First-principles data

[DFT-PBE] LaYNi2C4 (Pmm2), 1 + 1 superlattice: V/N = 13 Å^3/atom
[Stillinger-Weber (force field)] Zn₂SeS (P4̄m2, no. 115): V/N = 21 Å^3/atom
[DFT (r2SCAN)] WMoP₂As₂ (Cm, no. 8): V/N = 16 Å^3/atom
[DFT-PBE] Fe2CuNi (P4/mmm): V/N = 12 Å^3/atom
[DFT-PBEsol] NaAgSe (P4/nmm, no. 129): V/N = 21 Å^3/atom
[DFT-PBEsol] cubic LaAlO₃: V/N = 11 Å^3/atom [measured: volume = 11.08 Å³/atom (diffraction)]
[DFT (LDA)] ZrSeTe (C2/m, no. 12): V/N = 26 Å^3/atom
[vdW-DF-cx] Zr₂TaTiSi₄ (Pm, no. 6), 1 + 1 superlattice: V/N = 16 Å^3/atom
[DFT-PBE] Co₂Cu₂AlGaAs₂ (Pm, no. 6), 1 + 1 superlattice: V/N = 14 Å^3/atom
[BLYP] K₂TaNbO₆ (R3m, no. 160): V/N = 14 Å^3/atom
[DFT-PBE] In2Al2AsSb3 (Pmm2): V/N = 31 Å^3/atom
[DFT-PBEsol] LaYCF (R3̄m, no. 166), 2 + 2 superlattice: V/N = 17 Å^3/atom